DFT results

crystal  symmetry  system  functional  calculated bandgap [eV]  experiment
ordered CdS0.5Se0.5  No. 156  -  GGA-PBE  0.67  -
ordered Al0.5Ga1.5O3  No. 146  (0001) biaxial strain, ε = +2%  HSE06@PBE  4.29  Al0.5Ga1.5O3 (alloy, monoclinic beta, C2/m): band gap 5.15 eV (film, XPS energy loss onset)
Ni3C  No. 62  +3.6% uniaxial strain parallel to [001]  rSCAN  0.00  -
GeSi2N4  No. 160  -1.5% uniaxial strain parallel to [0001]  revTPSS  2.52  -
ordered GeS1.5Se0.5  -  nanosheet, cell parameters taken from Sn2S3Se  GGA-PBEsol  0.48  -
S  P3121  -  GW (G0W0 from PBEsol)  3.02  S (Fddd): band gap 2.5 eV
Sr2YSbO6  No. 225  -  GW (G0W0 from PBE)  5.54  -
ordered Al1.5Ga0.5O3  No. 8  -  HSE06@PBE  5.45  Al1.5Ga0.5O3 (alloy, R-3c): band gap 7.88 eV (film, XPS energy-loss onset)